First-principles data

LDA run on CsCl-type LiHg (Pm-3m), neutral H interstitial, 32-atom cell, Hg-rich (remark: doubtful: it includes the strain energy of another functional's geometry) finished: formation energy E_f = 0.24 eV
PBEsol run on beta-diplatinum silicide finished: volume = 14.4 Å³ per atom [lab value: Pt2Si (I4/mmm): volume = 15.49 Å³/atom (diffraction)]
PBEsol run on trigonal TaSi3C4 (P3m1) finished: volume = 11.3 Å³ per atom
LDA run on dhcp copper, (10-10) surface plane, 8.9 Å film (remark: doubtful: it includes the strain energy of another functional's geometry) finished: surface energy per unit area = 1.80 J/m2 [lab value: Cu (Fm-3m): mean surface energy = 1.67 J/m² (solid-vapour, used for boundary data at 1065 C)]
MACE-MPA-0 (machine-learned potential) run on hexagonal SrGa2 (strontium digallide) (P6/mmm), neutral V_Sr, 24-atom cell, Ga-rich finished: formation energy E_f = 1.08 eV
PBEsol run on Zn6S5Se (P3m1), P substituting for S (site 1 of 5), 6.67% P finished: lattice parameter a = 3.808 Å, lattice parameter c = 18.83 Å, average distance from the dopant site to its 4 nearest neighbors = 2.296 Å, relative change in volume per atom = 0.060 %
PBE+D3(BJ) run on rhombohedral Bi2MnTe4 (R-3m), two-dimensional crystal, 1 layer (remark: not the ground state) finished: conduction band minimum below the vacuum level = 4.05 eV
PBE run on InLa3, slab cut parallel to the (111) plane, about 9 Å thick, with Mg for the outermost In finished: average nearest-neighbour interatomic distance = 3.464 Å, height difference Δz between the highest and lowest atoms = 5.760 Å, distance from a substituent to the closest unsubstituted atom of the slab = 3.483 Å
r2SCAN run on YCu (Pm-3m), (110) surface, 9.8 Å film (remark: doubtful: it includes the strain energy of another functional's geometry) finished: surface energy per unit area = 1.16 J/m2
r2SCAN+D3(BJ)-ATM run on trigonal SnGe2S3Se3 (P31m) (remark: doubtful) finished: reciprocal of the direction-averaged inverse hole effective mass = 0.567 m_e
RPBE run on AgCoAl (I4mm), (100) surface, 4.3 Å film finished: electron work function = 3.88 eV
MACE-MPA-0 (machine-learned potential) run on monoclinic CoRu (P2/m) finished: modulus of rigidity (Hill average) = 136.3 GPa, VRH Young's modulus = 345.1 GPa
SevenNet-0 (machine-learned potential) run on tetragonal VLiF4 (I4_1/a), (1 1 0) surface plane, 3.4 Å film finished: surface energy per unit area = 0.04 J/m2
vdW-DF run on 1T-titanium diselenide, two-dimensional crystal, 1 layer (remark: doubtful: it includes the strain energy of another functional's geometry) finished: heat of formation = -1.07 eV/atom
MACE-MPA-0 (machine-learned potential) run on tetragonal AlInSb2 (P-4m2), neutral Al_Sb, 32-atom cell, from the pure elements finished: formation energy E_f = 1.34 eV
PBEsol run on Al (aluminum) finished: lattice parameter a = 4.020 Å, density ρ = 2.759 g/cc, average nearest-neighbour interatomic distance = 2.842 Å, mean interatomic distance between aluminum and its 12 nearest neighbouring atoms = 2.842 Å [lab value: a = 4.05 Å, density = 2.7 g/cm³ (cast)]